Computed values

## orthorhombic VRu [Cmmm]
DFT (PBEsol) results
frequency of the lowest Γ-point optical mode (negative values denote imaginary frequencies): 99.19 cm⁻¹

## monoclinic LuScHf2Ge8 [Cm]
hybrid DFT (HSE06) results
near-Fermi-level density of states (DOS, window half-width ≈ 0.4 eV): 0.243 states/eV per atom

## 3R-molybdenum disulfide [R3m], uniaxially strained by -1.5% along [11-20]
SevenNet-0+D3(BJ) (machine-learned potential) results
remark: without LO-TO splitting
maximum zone-center phonon frequency (no LO-TO splitting): 419 cm⁻¹
observed: unstrained MoS2 (P63/mmc): highest zone-centre phonon = 470 cm⁻¹ (300 K, infrared reflectivity)

## triclinic AuCuInGaTe3Se [P1]
DFT (r2SCAN) results
G_VRH: 18.49 GPa
VRH Young's modulus: 47.38 GPa
mixing energy relative to AuCuInGaTe4 and AuCuInGaSe4 in the I-4 structure: 8.259 meV per atom
Hill-averaged Poisson ratio: 0.281
isotropic aggregate V_P: 3.050 km/s
transverse acoustic velocity v_T in polycrystalline form: 1.683 km/s

## tetragonal NbTi3 [I4/mmm]
DFT (r2SCAN) results
cell volume per atom: 17.5 Å³/atom

## trigonal Bi4Sb2S3 [P-3m1], +1.5% equibiaxial strain in (0001)
HSE06+D3 results
calculated direct band gap: 0.916 eV
strain energy: 4.051 meV per atom
direction-averaged in-plane stress σ_ip (positive for tension): 1.502 GPa

## monoclinic GeSi3O8 [P2/m]
HSE06+BSE results
BSE refractive index at 589 nm: 1.841

## NbCo5 [P-62m]
PET-OMat-S (machine-learned potential) results
ΔH_f: -0.02 eV per atom

## monoclinic AsNO [Cc]
rVV10 results
cell volume per atom: 15.3 Å³/atom

## rhombohedral Sc2Au3In2 [R-3m], cell parameters taken from Sc2Rh3In2
HSE12s results
near-Fermi-level density of states (DOS, window half-width ≈ 0.2 eV): 0.459 states/eV per atom

## Mg2Pb3 [R-3m]
AM05 results
calculated E_gap: 0.00 eV

## orthorhombic Ti2Fe [Cmcm]
OFR2 results
remark: doubtful: it includes the strain energy of another functional's geometry
ΔH_f: -0.25 eV per atom

## rhombohedral TaNbCo3Ag [R3m], cell parameters taken from TaNbCo3Cu
DFT (PBEsol) results
remark: without LO-TO splitting
maximum zone-center phonon frequency (no LO-TO splitting): 454 cm⁻¹

## tetragonal Pt2SSe [P-4m2], uniaxially strained by -3% along [110]
PET-OMAD-S (machine-learned potential) results
strain energy: 1.201 meV per atom
stress along the uniaxial loading direction (positive for tension): -0.622 GPa

## monoclinic Ta3Ge5As [C2]
r2SCAN+SOC results
cell volume per atom: 16.1 Å³/atom

## orthorhombic RbNa2H3 [Immm]
AFQMC results
cohesive energy per atom: 1.962 eV per atom